At the r²SCAN level, CaV2O6 (space group C2/m) (biaxial ε∥ = -1.5%, (001) plane) (remark: doubtful: two programs disagree under PBEsol) shows a lattice parameter along the a axis of 9.964 angstrom. When CaV2O6 (C2/m) is measured, a = 10.063, b = 3.674, c = 7.04 Å (powder, synchrotron X-ray diffraction, on the paper's own axes).

At the PET-OMAD-S (machine-learned potential) level, Ti2AgPdGa2 (space group P-6m2) (remark: without LO-TO splitting) shows a highest phonon wavenumber at q = 0 (without LO–TO splitting) of 257 cm^-1.

According to GGA-PBEsol, ZrTaSi (space group I4/mmm) (remark: doubtful: it relaxed to a cell whose proportions differ from the given one's by over 8%) has a DOS near EF (about ±0.4 eV) of 0.507 states/eV per atom.

At the WC level, TiNb6In (space group Pm-3) shows a DOS near EF (about ±0.2 eV) of 1.248 states/eV per atom.